Computed values

| crystal | space group | case | method | result | observed |
|---|---|---|---|---|---|
| LiBi | P4/mmm, #123 | NM calculation | DFT (r2SCAN) | atomic volume 24 Å^3/atom | - |
| SrSi2 | P-3m1 | - | DFT (r2SCAN) | atomic volume 23 Å^3/atom | SrSi2 (P4132): volume 23.26 Å³/atom (diffraction) |
| Y2MnSbO7 | Imma, #74 | - | r2SCAN+U | formation energy -2.9 eV/atom | - |
| La3P2S | I4/mmm, #139 | - | DFT (r2SCAN) | crystal density 5.22 g/cm3; formation energy with respect to competing phases 14 meV atom⁻¹; crystal binding energy relative to isolated atoms 5.66 eV/atom; N(EF) 0.31 per eV per atom | - |